First-principles data

Crystal; Symmetry; System; Method; Remark; Result; experimental value
cubic ZrPdAuSn; No. 216; -; AM05; -; "DOS near EF (about ±0.2 eV) 0.399 states/eV per atom; Fermi-surface average of vF 6.158 10⁵ m/s"; -
tetragonal rubidium tetrachloropalladate(II); No. 123; lattice fixed to that of K2PdCl4; optB88-vdW; -; effective mass of electrons 0.92 m₀; -
orthorhombic La2AgAu; No. 38; -; PBEsol; -; K0 63 GPa; -
Ga2Sc3N5; R3m; -; r2SCAN; -; "lattice parameter a 3.340 angstrom; lattice parameter c 41.08 angstrom; mass density 4.323 g/cm^3; mean NN distance 2.010 angstrom"; -
rhombohedral InSbO3; No. 160; 6 GPa; MS-B86bl; -; V/N 15.2 Å³ per atom; -
Mg2NiAu; Fm-3m; -; optPBE-vdW; without LO-TO splitting; highest-frequency Γ mode without LO–TO splitting 279 cm⁻¹; -
tetragonal tungsten digermanide; No. 139; under biaxial strain of +2% in the (001) plane; r2SCAN; -; strain perpendicular to the (001) plane -0.811 %; -
hexagonal SnZnS2; No. 186; -; rVV10; -; lowest zone-centre optic mode frequency (negative when imaginary) 23.98 cm⁻¹; -
wolframite-type indium orthovanadate; No. 13; under biaxial strain of +3% in the (001) plane; r2SCAN; without LO-TO splitting; highest-frequency Γ mode without LO–TO splitting 796 cm⁻¹; unstrained InVO4 (Cmcm): highest zone-centre phonon = 918 cm⁻¹ (Raman)
tetragonal ZrCoGa5; No. 123; -; PET-OMat-S (machine-learned potential); -; ΔHf -0.43 eV/atom; -
monoclinic diniobium pentoxide; No. 12; -; PBEsol; -; "lowest zone-centre optic mode frequency (negative when imaginary) 89.28 cm⁻¹; ε∞ (isotropic average) 4.263; mean long-wavelength refractive index 2.065"; Nb2O5 (B, C2/c): refractive index = 2.64 (at 632.8 nm)
tetragonal K4Na4SOSe2; No. 107; -; MACE-MPA-0 (machine-learned potential); -; maximum zone-centre phonon frequency ω_max of the modelled cell 250.0 cm⁻¹; -